Computed values

compound & space group & method & volume per atom [Å^3/atom] & measured \\
\hline
triclinic Li$_5$BiO$_5$ & P$\bar{1}$ & HSE & 10.4 & Li5BiO5 (Cm): volume 10.52 Å³/atom (diffraction) \\
orthorhombic thorium oxycarbonate & Pmm2 & r2SCAN+rVV10 & 15.7 & - \\
hexagonal Th$_2$AsS & P6$_3$/mmc & r²SCAN & 25.6 & - \\
cubic Er$_3$Sc & Pm$\bar{3}$m & r²SCAN & 29.1 & - \\
ZnAl2Se4 & Pmm2 & r²SCAN & 24.4 & ZnAl2Se4 (I-4): volume 23.58 Å³/atom (diffraction) \\
Li10Sc3TeBr17 & I-4c2 & r²SCAN & 25.1 & - \\
trigonal Na$_9$Ga$_{25}$N$_{25}$ & P3m1 & GGA-PBEsol & 13.9 & - \\
tetragonal MgRhGeH & P4/nmm & GGA-PBEsol & 13.3 & - \\
hexagonal LuCuSn & P6$_3$mc & r²SCAN & 20.5 & - \\
cubic thallium antimonide & Fm$\bar{3}$m & GGA-PBE & 31.0 & TlSb (Pm-3m): volume 28.76 Å³/atom (diffraction) \\
monoclinic Li$_{10}$Hf$_2$MoN$_8$ & C2/m & r²SCAN & 9.8 & - \\
monoclinic Hg$_3$Ta$_2$F$_{12}$ & C2/m & HSE & 25.3 & - \\
ZnTeO3 & P21/c & r²SCAN & 14.8 & ZnTeO3 (Pbca): volume 14.46 Å³/atom (diffraction) \\
tetragonal Zn$_2$GeSe$_4$ & P$\bar{4}$2m & r2SCAN+rVV10 & 23.6 & - \\
tetragonal SrLa$_3$Cd$_2$ & P4/mmm & GGA-PBEsol & 31.5 & - \\
tetragonal In$_4$SnTeI$_4$ & I4 & r2SCAN+rVV10 & 39.1 & - \\
triclinic LiBrO$_3$·H$_2$O & P1 & vdW-DF3-opt2 & 11.2 & - \\
tetragonal Li$_2$Lu$_4$YCu$_3$ & P4/mmm & r²SCAN & 21.1 & - \\
monoclinic IBr$_2$Cl & P2$_1$/m & r2SCAN+rVV10 & 32.3 & - \\
SbF5 & I4/m & r²SCAN & 14.2 & - \\
Sr2NbN3 & Cmc21 & r²SCAN & 18.8 & - \\
BaTiS3 & P63mc & r2SCAN+rVV10 & 22.9 & BaTiS3 (P63/mmc): volume 22.92 Å³/atom (diffraction) \\
tetragonal Th$_2$GeO$_2$ & I4/mmm & r²SCAN & 19.3 & - \\
monoclinic Hg$_2$Zn$_2$(SO$_4$)$_3$ & C2/c & r2SCAN+rVV10 & 14.1 & - \\
SrCaSi & Pnma & r2SCAN+rVV10 & 29.9 & volume 30.63 Å³/atom (diffraction) \\
cubic thallium pertechnetate & P2$_1$3 & r2SCAN+rVV10 & 17.5 & - \\
orthorhombic perovskite praseodymium gallate & - & r²SCAN & 11.7 & - \\
tetragonal LiLaSbAs & P4/nmm & r²SCAN & 24.1 & - \\
hexagonal CaAg$_2$ & P6$_3$/mmc & r²SCAN & 22.0 & CaAg2 (Imma): volume 23.05 Å³/atom (diffraction) \\
NaTl-type NaIn & - & r²SCAN & 24.5 & volume 24.63 Å³/atom (diffraction) \\
cubic thallium hafnium chloride & Fm$\bar{3}$m & r²SCAN & 28.1 & - \\
LaTi2O5F & Cm & GGA-PBEsol & 13.2 & - \\